First-principles data

Within PBEsol, ZrPt3 [I4/mmm, no. 139] (on the lattice of ZrAl3) is found to have a Debye temperature from elastic constants of 272.2 K. Within PBEsol, Al8As3Sb5 [R3m, no. 160] (R3m order with 25% unlike pairs) is found to have a formation enthalpy of -0.2 eV atom⁻¹. Within AM05, NiAu3In [I4mm, no. 107] (-1% biaxial strain in the (100) plane) is found to have a calculated energy gap of 0.0 eV. Within OFR2, CoPt5 [P4/mmm, no. 123] is found to have a net magnetic moment μ of 0.5 Bohr magnetons per atom. Within HSE06, CrCo2Sn [Fm-3m, no. 225] is found to have a mean density of states in a window of roughly ±0.2 eV centred on E_F of 0.501 states/eV per atom, a spin polarisation of the electronic states near the Fermi level of -35.44 % and a largest local spin magnetic moment μ_spin of 2.789 μ_B. Within LDA (VWN), Ti2MoGe6 [C222] (+1% biaxial strain in the (001) plane) is found to have a mean density of states in a window of roughly ±0.2 eV centred on E_F of 0.344 states/eV per atom. Li6PO5I [F-43m, no. 216] was studied in SevenNet-0 (machine-learned potential), where its minimum optical phonon frequency ω_min at the Γ point (imaginary modes negative) equals 120.2 cm-1. Within SevenNet-0 (machine-learned potential), Mn2NbS4 [C2/m, no. 12] is found to have a V/N of 16 Å³/atom. NiWSe4 [P2/c, no. 13] (+1.5% uniaxial strain along [100], other dimensions held) was studied in PBEsol, where its mean density of states in a window of roughly ±0.4 eV centred on E_F equals 0.633 states/eV per atom, its strain energy per atom equals 2.024 meV per atom and its axial stress under uniaxial loading (tensile positive) equals 2.271 GPa. Within SevenNet-0 (machine-learned potential), Co4Ru5 [I4/mmm, no. 139] is found to have a bulk elastic modulus of 225 GPa. SrCd2F6 [C2/m, no. 12] was studied in GLLB-SC, where its average electron effective mass equals 0.73 m_0. Within r2SCAN+D3(BJ), carbon dioxide [P4_2/mnm, no. 136] (at 6 GPa) is found to have a minimum optical phonon frequency ω_min at the Γ point (imaginary modes negative) of 159.6 cm-1. Within r2SCAN+D4, C6H16ClN [P31c] (at 1.5 GPa) is found to have a calculated minimum direct band gap of 6.891 eV. Experimentally, SrCu2SiS4 (P31) at ambient pressure has a smallest direct gap of 3.4 eV (powder, diffuse reflectance). Within HSE12s, SrCu2SiS4 [P-42c, no. 112] (at 6 GPa) is found to have a calculated minimum direct band gap of 2.216 eV. Within PET-OMat-S (machine-learned potential), CaAuBi [P4/nmm, no. 129] (remark: without LO-TO splitting) is found to have a highest phonon wavenumber at q = 0 (without LO–TO splitting) of 159 cm-1. CdHgSSe [Ima2, no. 46] was studied in PBEsol+D3 (remark: doubtful: it includes the strain energy of another functional's geometry), where its energy difference ΔE with respect to the Pmm2 ordered configuration equals -0.316 meV per atom. scandium tantalate [Cmmm, no. 65] (+2% uniaxial strain along [010], other dimensions held) was studied in PBEsol, where its average nearest-neighbor distance equals 2.001 angstrom, its minimum first-shell coordination distance d_min of Sc equals 2.071 angstrom and its distance from scandium to the furthest atom in its first coordination sphere equals 2.201 angstrom. La2Ni2O7 [Fd-3m, no. 227] was studied in r2SCAN, where its formation enthalpy equals -2.1 eV atom⁻¹. Ta5RuGe2 [P-4m2, no. 115] was studied in r2SCAN, where its density equals 14.64 g/cm^3, its average nearest-neighbor distance equals 2.596 angstrom, its lattice constant a equals 5.100 angstrom, its c-axis length equals 5.019 angstrom and its avg. NN distance at the Ta site (14 neighbors) equals 2.947 angstrom. TiVN2 [R-3m, no. 166] (-2.25% biaxial strain in the (0001) plane) was studied in r2SCAN, where its lattice constant a equals 2.891 angstrom, its c-axis length equals 29.31 angstrom, its density equals 5.956 g/cm^3, its average nearest-neighbor distance equals 2.058 angstrom, its minimum first-shell coordination distance d_min of N equals 2.040 angstrom and its distance from nitrogen to the furthest atom in its first coordination sphere equals 2.095 angstrom. Sr3As2 [P-3m1] was studied in HISS, where its calculated energy gap equals 1.3 eV. MnP-type rhodium germanide was studied in AM05, where its mean density of states in a window of roughly ±0.2 eV centred on E_F equals 0.418 states/eV per atom. Mg2SnHg2Se5 [R3m, no. 160] was studied in r2SCAN, where its density equals 6.908 g/cm^3, its average nearest-neighbor distance equals 2.804 angstrom, its lattice constant a equals 4.018 angstrom, its c-axis length equals 49.68 angstrom and its avg. NN distance at the Se site (6 neighbors) equals 2.852 angstrom. Within PBEsol, Mn4P3 [C2/m, no. 12] (on the lattice of Mn4As3) is found to have a net magnetic moment μ of 1.3 Bohr magnetons per atom.